Calculated properties

With MACE-MPA-0 (machine-learned potential), we obtain for tetragonal RbK2TaO8 (space group I-4) a bulk modulus of 32 GPa.

With DFT-PBE, we obtain for α-AlF3 (space group R-3c) a bulk modulus of 37 GPa. Experiment gives it a bulk modulus of 53.06 GPa (powder, 295 K, diamond-anvil X-ray diffraction).

Calculations on trigonal NbVC (space group P3m1) with DFT-PBE yield a bulk modulus of 216 GPa.

With SevenNet-0 (machine-learned potential), we obtain for orthorhombic Sn3HgSeTe3 (space group Amm2) a bulk modulus of 22 GPa.